* CsMg₄PAs₂ [P4/mmm], (100) in-plane biaxial strain of +1%: DFT (LDA) (remark: without LO-TO splitting) highest phonon wavenumber at q = 0 (without LO–TO splitting) 321 cm-1
* Pd₂InF₈ [C2/m], ε = +1% along [010], all other strain components zero: PET-MAD-S 1.6 (machine-learned potential) (remark: without LO-TO splitting) highest phonon wavenumber at q = 0 (without LO–TO splitting) 578 cm-1
* PtN₂O₂ [R3̄m], under an applied pressure of 1 GPa: HSE06+D3 (remark: without LO-TO splitting) highest phonon wavenumber at q = 0 (without LO–TO splitting) 2569 cm-1
* dicalcium cuprate (Ca₂CuO₃) [Immm], (100) in-plane biaxial strain of -2%: CHGNet 0.3.0 (machine-learned potential) (remark: without LO-TO splitting) highest phonon wavenumber at q = 0 (without LO–TO splitting) 672 cm-1; vs experimental value: unstrained Ca2CuO3 (Immm): highest zone-centre phonon 670 cm⁻¹ (powder, FTIR transmission)
* 27R-carborundum, (0001) in-plane biaxial strain of -0.8%: DFT (r2SCAN) (remark: without LO-TO splitting) highest phonon wavenumber at q = 0 (without LO–TO splitting) 972 cm-1; vs experimental value: unstrained SiC (3C (zinc blende), F-43m): highest zone-centre phonon 797.5 cm⁻¹ (292 K, FTIR reflectance)
* PbZn₃Se₄ [P4̄3m]: optB88-vdW (remark: doubtful: the pseudopotential, basis or grid may have caused an error; without LO-TO splitting) highest phonon wavenumber at q = 0 (without LO–TO splitting) 182 cm-1
* Ba2YAg5S6 [C2/m]: DFT-PBEsol (remark: without LO-TO splitting) highest phonon wavenumber at q = 0 (without LO–TO splitting) 329 cm-1
* Mo₂Si₃C₅ [R3m], (0001) in-plane biaxial strain of +1%: DFT (r2SCAN) (remark: without LO-TO splitting) highest phonon wavenumber at q = 0 (without LO–TO splitting) 840 cm-1